First-principles data

HSE06 gives AlGaSe₂ [I4/mcm] (+1.5% biaxial strain in (001), no Poisson relaxation) a calculated energy band gap of 0.66 eV.
LDA predicts that PbSc [Pnma] has a calculated energy band gap of 0.00 eV.
HSE06+D3 gives chlorine [Cmce] a calculated energy band gap of 4.39 eV.
HSE06+D3 predicts that beta-arsenic tritelluride has a calculated energy band gap of 0.40 eV. In experiments on As2Te3 (monoclinic, C2/m), the band gap is 1.0 eV (0 K).
DD-r2SCANH gives Sr2GeTe4 [P21/m] a calculated energy band gap of 1.21 eV.
HSE06+D3(BJ) predicts that CH₇P₇O₄ [Pc] (4.5 GPa) has a calculated energy band gap of 1.75 eV.
PBEsol+DMFT predicts that niobium tetratelluride [P4/mcc] (under biaxial strain of -1.5% in the (100) plane) has a calculated energy band gap of 0.00 eV. Experiment gives unstrained NbTe4 (P4/mcc) a band gap of 0 eV (metallic, no gap).
PBEsol gives Al₃GaN₄ [Imm2] a calculated energy band gap of 2.57 eV. In the lab, Al0.75Ga0.25N (alloy, wurtzite, P63mc) shows a band gap of 5.25 eV (film, 300 K, deep-UV photoluminescence).
HSE06 gives GaScGe [Cmcm] (at the lattice parameters of ScSiGe) a calculated energy band gap of 0.00 eV.
DD-r2SCANH predicts that Pb₅GeO₈ [P-1] has a calculated energy band gap of 3.63 eV.
HSE06 predicts that Ti₃LuN₄ [P6₃/mmc] has a calculated energy band gap of 0.00 eV.
LDA gives NbTa₄CrGe₆ [P2/m] a calculated energy band gap of 0.00 eV.
TASK predicts that Pd₃CoY₂ [R-3m] has a calculated energy band gap of 0.00 eV.
PBEsol gives zirconium dioxide [Pbca] a calculated energy band gap of 3.81 eV. In the lab, ZrO2 (phase not stated) shows a band gap of 5.8 eV (indirect).
PBEsol+SOC predicts that MnCsC₃N₃ [Fm-3m] has a calculated energy band gap of 0.00 eV.
B3PW91 gives beta-vanadium(V) oxide (under biaxial strain of +2% in the (001) plane) a calculated energy band gap of 2.99 eV. As measured, unstrained V2O5 (Pmmn) has a band gap of 2.34 eV.